DFT results

GaIn3P4 (space group #6), Hg incorporated on the Ga sublattice (Hg_Ga), 1 out of 4 by hybrid DFT (HSE06) => calculated largest spacing between adjacent energy levels near the Fermi level 1.419 eV, calculated HOMO-LUMO energy gap ΔEHL 0.000 eV [expt.: In0.75Ga0.25P (P63mc): band gap 1.6 eV (nanostructure, 10 K, photoluminescence assigned to band-to-band emission)]
ZnHg3CdS5 (space group #8), neutral S monovacancy (V_S) (site 3 of 5), periodic cell with 30 atoms by DFT (PBEsol) => calculated largest spacing between adjacent energy levels near the Fermi level 0.598 eV, calculated HOMO-LUMO energy gap ΔEHL 0.598 eV